{"compound": "CdFe2F8", "space_group": "I422", "method": "PBE+U", "cell volume per atom [Å³ per atom]": 13.2}
{"compound": "monoclinic ZrMo3Te8", "space_group": "Pm", "method": "rVV10", "shortest Mo nearest-neighbour distance [angstrom]": 2.741, "first-shell Mo bond distance (max.) [angstrom]": 3.106}
{"compound": "monoclinic RbAlPBr", "space_group": "Cc", "system": "+1% (100) biaxial strain", "method": "PBEsol", "CBM effective mass [mₑ]": 0.29}
{"compound": "rhombohedral Hf4ZrC4N", "space_group": "R3m", "method": "MACE-MPA-0 (machine-learned potential)", "compression modulus [GPa]": 280}
{"compound": "orthorhombic silver copper sulfide", "space_group": "Cmcm", "system": "+1.5% (001) biaxial strain", "method": "PBEsol", "remark": "doubtful: it relaxed to a cell whose proportions differ from the given one's by over 8%", "cell volume per atom [Å³ per atom]": 17.0, "expt.": "unstrained AgCuS (Cmcm): volume = 18.00 Å³/atom (diffraction)"}
{"compound": "cubic perovskite cesium calcium chloride", "system": "-1.5% (110) biaxial strain", "method": "GW (G0W0@PBE)", "calculated direct band gap [eV]": 8.122}
{"compound": "trigonal Li2PtC2", "space_group": "P-3m1", "system": "under uniaxial strain of +0.5% in the [11-20] direction", "method": "LAK", "energy difference ΔE with respect to the unstrained lattice [meV per atom]": 0.027, "uniaxial stress σ (positive in tension) [GPa]": 0.177}
{"compound": "trigonal ordered WSnS0.5Se3.5", "space_group": "P3m1", "method": "rev-vdW-DF2", "formation enthalpy [eV per atom]": -0.25}